Simulation summary

Formula; Space group; Case; Functional; Remark; Result; expt.
PbCdSSe; R3m; -; r²SCAN; -; mean atomic volume 24.8 Å^3/atom; -
FeCoNi2(110); P4mm, tetragonal; film 6.9 angstroms in thickness; GGA-PBEsol; -; "average nearest-neighbor distance 2.393 angstrom; film thickness (nucleus to nucleus) 5.275 angstrom; shortest interatomic distance 2.357 angstrom"; -
HfZrSiGeO8; I-4m2, tetragonal; -; GGA-PBEsol; -; "unit-cell edge length a 6.638 angstrom; lattice parameter c 6.110 angstrom; density 6.148 g/cc; average nearest-neighbor distance 1.762 angstrom; average distance from Si to its 4 nearest neighbors 1.642 angstrom; average distance from Ge to its 4 nearest neighbors 1.739 angstrom"; -
CoNiSi4; R-3m; -; GGA-PBE; doubtful: it includes the strain energy of another functional's geometry; formation energy -0.41 eV atom⁻¹; -
TiTaAl4; P2/m, monoclinic; -; PET-OMat-S (machine-learned potential); -; formation energy -0.34 eV atom⁻¹; -
L10 FeNi; -; -; r²SCAN; -; magnetic moment per atom 1.72 Bohr magnetons per atom; Fe0.5Ni0.5 (alloy, Fm-3m): saturation moment per atom 1.56 μB (single crystal, 300 K, disordered, volume magnetization)
beta-Nb2N(11-20); P-31m, trigonal; film 7.8 angstroms in thickness; GGA-PBE; -; electron work function 3.53 eV; -
GeSiN2O; Cc; (010) surface, 5.6 Å film; PBE+D3(BJ); doubtful: it includes the strain energy of another functional's geometry; surface energy per unit area 1.95 J m⁻²; -
SnSi3Ge4; P3m1; neutral Si vacancy (next to 4 Si), 32-atom cell, from the pure elements; GGA-PBE; -; E_form 2.26 eV; -
Cd2SiGeAs4; I-4, tetragonal; -; SevenNet-0 (machine-learned potential); -; "Voigt–Reuss–Hill shear modulus 14.96 GPa; Young's modulus E in the Hill approximation 41.04 GPa; maximum phonon frequency at Γ (simulation cell) 320.6 cm^-1; CdSiAs2–CdGeAs2 mixing energy (I-42d endmembers as reference) 0.394 meV per atom; ν_VRH 0.371; longitudinal wave speed cL in a polycrystal 3.805 km s⁻¹"; -
BiFeO2S; P4mm; neutral Fe-on-Bi antisite, 30-atom cell; HSE; -; "theoretical largest eigenvalue gap in the neighborhood of the Fermi level 1.920 eV; theoretical energy gap between occupied and unoccupied states 1.920 eV; total magnetization of the cell 5 μ_B; highest spin moment of any atom 3.927 μ_B"; -
VNbN2; P3m1; (11-20) surface, 7.8 Å film; GGA-PBEsol; doubtful: it includes the strain energy of another functional's geometry; surface energy per unit area 1.62 J m⁻²; -
HgZnSSe; P3m1, trigonal; -; RPBE; doubtful: the gap is so narrow that the bands may be crossed or inverted; theoretical smallest valence-to-conduction band gap at the same k-point 0.076 eV; -
cubic SrF2(111); -; film 6.6 angstroms in thickness; PET-MAD-S 1.6+D3(BJ) (machine-learned potential); -; surface energy per unit area 0.54 J m⁻²; surface energy 0.356 J/m² (single crystal, (111) face, cleavage)
HfSnGeSiO8; C2, monoclinic; -; GGA-PBEsol; -; effective mass of electrons 0.35 mₑ; -
SnS(110); Pnma, orthorhombic; film 7.5 angstroms in thickness; WC; -; surface energy per unit area 0.43 J m⁻²; -
InGaAlAs3(11-20); P3m1, trigonal; film 10.4 angstroms in thickness; GGA-PBE; -; "average nearest-neighbor distance 2.502 angstrom; film thickness (nucleus to nucleus) 9.244 angstrom; shortest interatomic distance 2.446 angstrom"; -
InGaN2; P3m1; neutral In vacancy (site 1 of 3), 36-atom cell; GGA-PBEsol; -; "average nearest-neighbor outward relaxation at the defect site 0.083 angstrom; maximum host-atom displacement 0.192 angstrom"; -
InAlCTe; R3m, rhombohedral; -; PET-MAD-S 1.6 (machine-learned potential); -; "Voigt–Reuss–Hill shear modulus 25.11 GPa; Young's modulus E in the Hill approximation 65.55 GPa; C11 136.3 GPa; C12 41.48 GPa; C13 24.89 GPa; C33 75.89 GPa"; -
BaCd2CSe; P3m1; neutral Se-on-Cd antisite (7-fold site), under -1% of biaxial strain in the (0001) plane (on the ordered crystal's own axes), 30-atom cell; GGA-PBE; -; maximum host-atom displacement 0.943 angstrom; -
Ti2PtPdSi2; Pmn21, orthorhombic; -; PET-OMat-S (machine-learned potential); -; formation energy -0.92 eV atom⁻¹; -
AlBNP; P3m1; -; GGA-PBEsol; -; "unit-cell edge length a 3.155 angstrom; lattice parameter c 5.305 angstrom"; -
white tin (Sn); -; (110) slab, film 4.1 angstroms in thickness; GGA-PBEsol; doubtful; near-Fermi-level density of states (DOS, window half-width ≈ 0.2 eV) 0.548 states/eV per atom; -
HfTiO4(100); P-421m, tetragonal; film 4.7 angstroms in thickness; MACE-MPA-0 (machine-learned potential); -; surface energy per unit area 0.79 J m⁻²; -
W2MoS6O3; Cmmm, orthorhombic; -; GGA-PBEsol; doubtful: the cell and its end members may not have kept one structure; W2MoO9–W2MoS9 mixing energy (Cmmm endmembers as reference) -0.784 meV per atom; -
Cd2P3I; C2/c; (001) surface, 11.1 Å film; revPBE; doubtful: it includes the strain energy of another functional's geometry; surface energy per unit area 0.57 J m⁻²; -
SiC; I4/mmm, tetragonal; neutral antisite Si on the C sublattice (Si_C), 32-atom simulation cell, +2% equibiaxial strain parallel to (001); MS2; -; near-Fermi-level density of states (DOS, window half-width ≈ 0.4 eV) 0.139 states/eV per atom; -
Sn2S3Se; Pmc21, orthorhombic; two-dimensional crystal, 1L; MACE-MPA-0+D3(BJ) (machine-learned potential); -; energy of cleavage 0.37 J m⁻²; -
Ta3WO8; C2/m, monoclinic; -; PET-OMAD-S (machine-learned potential); -; mean atomic volume 11.5 Å^3/atom; -
Pd2AuSn2; P3m1, trigonal; -; WC; -; theoretical band gap 0.00 eV; -
TiNbN2; I41/amd, tetragonal; -; DFT-LDA; -; near-Fermi-level density of states (DOS, window half-width ≈ 0.2 eV) 0.458 states/eV per atom; -
SrGe2; P-3m1, trigonal; -; r²SCAN; -; mean atomic volume 25.4 Å^3/atom; volume 25.11 Å³/atom (diffraction)